Calculated properties

r²SCAN gives the (101) face of CaNi$_2$Cu$_4$ (No. 139) (film thickness 7.6 Å) a density of states within about 0.2 eV of the Fermi level of 0.576 states/eV per atom.
PBEsol gives the (010) surface of CoCu2Al (C2/m) (6.7 Å film) a density of states within about 0.2 eV of the Fermi level of 0.766 states/eV per atom, a spin polarisation near the Fermi level of -30.14 % and a largest spin moment on one atom of 1.350 μB.
rMS-RPBEl gives the (001) surface of CrFe2Pd8 (C2/m) (11.6 Å film) (remark: not the ground state) a density of states within about 0.2 eV of the Fermi level of 0.845 states/eV per atom, a spin polarisation near the Fermi level of -6.00 % and a largest spin moment on one atom of 3.482 μB.
r²SCAN predicts that the (11-20) surface of BaAuO2 (P63/mmc) (10.5 Å film) (remark: doubtful: a missing or small moment may come from starting with too little spin, or none) has a density of states within about 0.2 eV of the Fermi level of 1.639 states/eV per atom.
N12 gives the (010) face of TiTaMo$_3$ (No. 42) (film thickness 9.1 Å) a density of states within about 0.2 eV of the Fermi level of 1.064 states/eV per atom.
vdW-DF3-opt1 predicts that the (110) surface of RuPt (P4/mmm) (5.7 Å film) has a density of states within about 0.2 eV of the Fermi level of 1.395 states/eV per atom.
HISS gives a film with its surfaces parallel to the (100) planes of Ti$_5$Sn (ca. 8 Å thick, outermost titanium exchanged for niobium) a density of states within about 0.2 eV of the Fermi level of 0.887 states/eV per atom.
HSE06 gives the (100) face of MoRh$_4$Pt$_4$ (No. 139) (film thickness 4.1 Å) a density of states within about 0.2 eV of the Fermi level of 1.057 states/eV per atom.
LDA predicts that the (100) surface of Sc5Bi (Cmmm) (6.7 Å film) has a density of states within about 0.2 eV of the Fermi level of 1.948 states/eV per atom.
TM gives the (111) face of L12 Pt$_3$In (film thickness 6.9 Å) a density of states within about 0.2 eV of the Fermi level of 0.896 states/eV per atom.
HSE06 predicts that the (311) surface of W (Pm-3n) (5.1 Å film) has a density of states within about 0.2 eV of the Fermi level of 0.679 states/eV per atom.
TASK predicts that the (110) surface of BaCd (Pm-3m) (14.7 Å film) has a density of states within about 0.2 eV of the Fermi level of 0.777 states/eV per atom.
HSE06 predicts that the (110) face of HfTa$_4$Ir$_5$ (No. 123) (film thickness 8.1 Å) has a density of states within about 0.2 eV of the Fermi level of 0.617 states/eV per atom.
LDA gives the (100) face of MnP-type RhAs (film thickness 11.2 Å) a density of states within about 0.2 eV of the Fermi level of 0.655 states/eV per atom.
optB86b-vdW gives a film with its surfaces parallel to the (010) planes of WSi$_2$C$_3$ (ca. 14 Å thick, in the ordered crystal's own setting, outermost C sites occupied by Sn) a density of states within about 0.2 eV of the Fermi level of 0.355 states/eV per atom.
PBEsol gives the (100) face of YbMgGe (No. 62) (film thickness 14.4 Å) a density of states within about 0.2 eV of the Fermi level of 3.036 states/eV per atom.
vdW-DF2 predicts that the (110) face of Fe$_5$Al$_4$Si (No. 123) (film thickness 8.0 Å) has a density of states within about 0.2 eV of the Fermi level of 0.968 states/eV per atom, a spin polarisation near the Fermi level of -48.24 % and a largest spin moment on one atom of 1.810 μB.
PBEsol predicts that ordered Hf$_{0.2}$Ti$_{0.8}$N (No. 71) has a density of states within about 0.2 eV of the Fermi level of 0.396 states/eV per atom, a shear modulus (Hill average) of 189.2 GPa, a Young's modulus (Hill average) of 466.6 GPa, a Poisson's ratio (Hill average) of 0.233, a longitudinal speed of sound in a polycrystal of 8.527 km/s and a transverse speed of sound in a polycrystal of 5.030 km/s. In the lab, Hf0.2Ti0.8N (alloy, Fm-3m) shows a Young's modulus of 447 GPa (film, Berkovich nanoindentation).
TM gives the (010) surface of Y5HfP6 (C2/m) (17.6 Å film) a density of states within about 0.2 eV of the Fermi level of 0.191 states/eV per atom.
HSE06 gives the (001) face of MnNiP (No. 129) (film thickness 11.6 Å) a density of states within about 0.2 eV of the Fermi level of 0.291 states/eV per atom, a spin polarisation near the Fermi level of 83.30 % and a largest spin moment on one atom of 4.280 μB.
r²SCAN gives SrIrZn$_2$ (No. 166) a density of states within about 0.2 eV of the Fermi level of 0.542 states/eV per atom and a mean Fermi velocity of 4.420 10⁵ m/s.
HSE06 predicts that the (110) face of CaLaYAg (No. 99) (film thickness 5.1 Å) has a density of states within about 0.2 eV of the Fermi level of 0.759 states/eV per atom.
HSE06 gives the (110) face of Ir$_4$Al (No. 87) (film thickness 8.5 Å) a density of states within about 0.2 eV of the Fermi level of 0.354 states/eV per atom.
PBEsol predicts that the (001) face of Ca$_3$Au$_4$Ge$_2$ (No. 12) (film thickness 15.9 Å) has a density of states within about 0.2 eV of the Fermi level of 0.447 states/eV per atom.
PBEsol predicts that the (010) face of TaMn$_2$Co$_3$ (No. 65) (film thickness 18.5 Å) has a density of states within about 0.2 eV of the Fermi level of 0.609 states/eV per atom, a spin polarisation near the Fermi level of 23.31 % and a largest spin moment on one atom of 3.474 μB.
PBEsol predicts that the (110) face of Zr$_3$Co$_2$Ga$_4$ (No. 12) (film thickness 14.9 Å) has a density of states within about 0.2 eV of the Fermi level of 0.673 states/eV per atom.
vdW-DF-C09 predicts that MgLa2Cu2 (P4/mbm) has a density of states within about 0.2 eV of the Fermi level of 0.937 states/eV per atom.
PBEsol gives a film with its surfaces parallel to the (001) planes of BaY$_3$Ru (ca. 13 Å thick, in the ordered crystal's own setting, outermost Ba sites occupied by Ca) a density of states within about 0.2 eV of the Fermi level of 0.968 states/eV per atom, a spin polarisation near the Fermi level of 9.74 % and a largest spin moment on one atom of 0.053 μB.
PBEsol predicts that Ta$_2$RuPt (No. 12) has a density of states within about 0.2 eV of the Fermi level of 0.833 states/eV per atom.
PBEsol predicts that the (10$\bar{1}$0) face of CoNi$_2$Cu$_2$ (No. 164) (film thickness 8.6 Å) has a density of states within about 0.2 eV of the Fermi level of 0.951 states/eV per atom, a spin polarisation near the Fermi level of -63.81 % and a largest spin moment on one atom of 1.845 μB.
HISS gives the (10$\bar{1}$0) face of HfAu$_2$Al (No. 194) (film thickness 7.6 Å) (remark: doubtful) a density of states within about 0.2 eV of the Fermi level of 0.407 states/eV per atom.
PBEsol predicts that the (010) face of Ba$_2$AgCu (No. 11) (film thickness 6.9 Å) has a density of states within about 0.2 eV of the Fermi level of 0.819 states/eV per atom.